First-principles data

crystal, symmetry, system, method, remark, result, measured
Ga5P4Sb, #160, -, HSEsol, -, calculated largest Eg near the Fermi energy 0.570 eV; calculated E_LUMO − E_HOMO 0.570 eV, -
Ga8P5Sb3, #6, -, HSE, -, calculated largest Eg near the Fermi energy 0.561 eV; calculated E_LUMO − E_HOMO 0.561 eV, -
Bi2SbGaTe6, -, "As substituting for Te (As_Te) (site 5 of 6) in a sheet, substituted fraction x = 1/12", optPBE-vdW, "doubtful: the cells may differ in a second way, such as a distortion that only some of them made, so their differences needn't come from the stated change", calculated largest Eg near the Fermi energy 0.441 eV, -
Ag2In2SSe3, #5, -, HSE, -, calculated largest Eg near the Fermi energy 1.109 eV; calculated E_LUMO − E_HOMO 1.109 eV, -
arsenic monosulfide (AsS), #19, -, r2SCAN+D3(BJ), -, calculated largest Eg near the Fermi energy 1.909 eV; calculated E_LUMO − E_HOMO 1.909 eV, "AsS (P21/c): band gap 2.4 eV (single crystal, photoconductivity threshold)"
RbPbSbCl6, P312, "neutral Pb-on-Cl antisite, 27-atom cell", PBEsol+D3(BJ), -, calculated largest Eg near the Fermi energy 1.225 eV; calculated E_LUMO − E_HOMO 0.540 eV, -
MgInCl3, #221, "neutral antisite Cl on the In sublattice (Cl_In), 40 atoms per supercell", r²SCAN, doubtful: the cell's symmetry or starting geometry may have kept it from a lower structure, calculated largest Eg near the Fermi energy 3.835 eV; calculated E_LUMO − E_HOMO 0.000 eV, -
Na3Ca3AlP4, P63mc, "Si substituting for P (4-fold site), 1 in 16", r2SCAN+rVV10, -, calculated largest Eg near the Fermi energy 1.084 eV; calculated E_LUMO − E_HOMO 0.000 eV, -
yttrium scandate (YScO3), #146, "Pb substituting for Sc (Pb_Sc) (site 2 of 2), substituted fraction x = 1/8", r²SCAN, -, calculated largest Eg near the Fermi energy 3.091 eV; calculated E_LUMO − E_HOMO 0.573 eV, YScO3 (amorphous): band gap 6.0 eV (film)
zinc telluride (ZnTe), #181, "Pt substituting for Zn (Pt_Zn), substituted fraction x = 1/12", DD-RSH-CAM, -, calculated largest Eg near the Fermi energy 0.236 eV; calculated E_LUMO − E_HOMO 0.236 eV, "undoped ZnTe (cubic, F-43m): band gap 2.26 eV (300 K)"
SrGa4O7, #15, "Hg substituting for Ga (Hg_Ga) (site 1 of 2), substituted fraction x = 1/8", PBEsol+U, -, calculated largest Eg near the Fermi energy 2.011 eV; calculated E_LUMO − E_HOMO 0.213 eV, -
MgLa2TiO6, #12, "neutral O self-interstitial (O_i), 30 atoms per supercell", DSH, -, calculated largest Eg near the Fermi energy 6.331 eV; calculated E_LUMO − E_HOMO 6.331 eV, -
alpha-As2Te3, C2/m, "Ta substituting for As (6-fold site), 1 in 12", B3PW91, doubtful, calculated largest Eg near the Fermi energy 0.763 eV; calculated E_LUMO − E_HOMO 0.763 eV, undoped As2Te3 (C2/m): band gap 1.0 eV (298 K)
BaSn3O4, #190, -, RS-DDH, -, calculated largest Eg near the Fermi energy 2.894 eV; calculated E_LUMO − E_HOMO 2.894 eV, -
BaPbO3, Imma, "neutral Xe interstitial, 30-atom cell", HSE, doubtful, calculated largest Eg near the Fermi energy 0.530 eV, -
akimotoite (magnesium metasilicate), -, "Au substituting for Si (Au_Si), doped with 12.5% gold", DD-r2SCANH, doubtful, calculated largest Eg near the Fermi energy 4.146 eV, "undoped MgSiO3 (enstatite, Pbca): band gap 8.8 eV (300 K, normal-incidence specular reflectance)"
Ag2Ga2S3Te, C2, "Sn substituting for Ga, 1 in 8", GGA-PBEsol, doubtful, calculated largest Eg near the Fermi energy 0.310 eV, -
lead metastannate (PbSnO3), #15, -, GW (G0W0 from r2SCAN), -, calculated largest Eg near the Fermi energy 3.197 eV; calculated E_LUMO − E_HOMO 3.197 eV, "PbSnO3 (Fd-3m): band gap 2.8 eV (powder, UV-vis diffuse reflectance)"
Re2SSe2Te, #2, -, HSE06+D3(BJ), -, calculated largest Eg near the Fermi energy 1.062 eV; calculated E_LUMO − E_HOMO 1.062 eV, -
thortveitite-type indium germanate, -, "Cu substituting for Ge (Cu_Ge), substituted fraction x = 1/6", DD-PBE0, -, calculated largest Eg near the Fermi energy 2.861 eV; calculated E_LUMO − E_HOMO 2.861 eV; total magnetic moment per cell 1 Bohr magnetons; largest atomic spin magnetic moment 0.366 Bohr magnetons, undoped In2Ge2O7 (C2/m): band gap 4.43 eV
Zr2Pt3S5Se5, #156, "neutral Se self-interstitial (Se_i), 45 atoms per supercell", HSE06+D3(BJ), -, calculated largest Eg near the Fermi energy 0.473 eV; calculated E_LUMO − E_HOMO 0.473 eV, -
LiC2HO2, #2, "S substituting for O (S_O) (site 2 of 2), substituted fraction x = 1/16", GW (G0W0 from r2SCAN), -, calculated largest Eg near the Fermi energy 4.819 eV; calculated E_LUMO − E_HOMO 4.819 eV, -
RbNbAsO5Cl, #129, "neutral missing Cl atom (v_Cl), 36 atoms per supercell", HSE, -, calculated largest Eg near the Fermi energy 3.763 eV; calculated E_LUMO − E_HOMO 1.156 eV; total magnetic moment per cell 1 Bohr magnetons; largest atomic spin magnetic moment 0.426 Bohr magnetons, -
BiAlB2O6, #5, "Zn substituting for Al (Zn_Al), substituted fraction x = 1/4", PBE0, -, calculated largest Eg near the Fermi energy 4.649 eV; calculated E_LUMO − E_HOMO 1.478 eV; total magnetic moment per cell 1 Bohr magnetons; largest atomic spin magnetic moment 0.232 Bohr magnetons, -
AgZnInSe3, #8, -, HSE, -, calculated largest Eg near the Fermi energy 0.940 eV; calculated E_LUMO − E_HOMO 0.940 eV, -
Na2TiF6, P-31m, -, HSE, -, calculated largest Eg near the Fermi energy 7.165 eV; calculated E_LUMO − E_HOMO 7.165 eV, -
orthorhombic SrSnO3, Pnma, "Cr substituting for Sn, 1 in 8", vdW-DF-cx, doubtful, calculated largest Eg near the Fermi energy 1.026 eV, undoped SrSnO3 (Pnma): band gap 4.0 eV (approximate value)
orthorhombic cadmium orthostannate, -, -, r2SCAN+rVV10, -, calculated largest Eg near the Fermi energy 1.125 eV; calculated E_LUMO − E_HOMO 1.125 eV, -
MgBe2P2, #164, "neutral missing P atom (v_P), 45 atoms per supercell", HSE, -, calculated largest Eg near the Fermi energy 1.620 eV; calculated E_LUMO − E_HOMO 0.000 eV, -
LaZnF5, C2/c, "neutral Cu interstitial, 28-atom cell", N12-SX, doubtful, calculated largest Eg near the Fermi energy 1.884 eV, -
Ag2Bi2O2SSe, P4mm, "Sn substituting for Bi (site 2 of 2), 1 in 8", r2SCAN+D3(BJ), -, calculated largest Eg near the Fermi energy 0.321 eV; calculated E_LUMO − E_HOMO 0.000 eV, -
AlSc4N5, R-3m, "Si substituting for N (site 1 of 3), 6.67% Si", AM05, -, calculated largest Eg near the Fermi energy 0.239 eV; calculated E_LUMO − E_HOMO 0.000 eV, -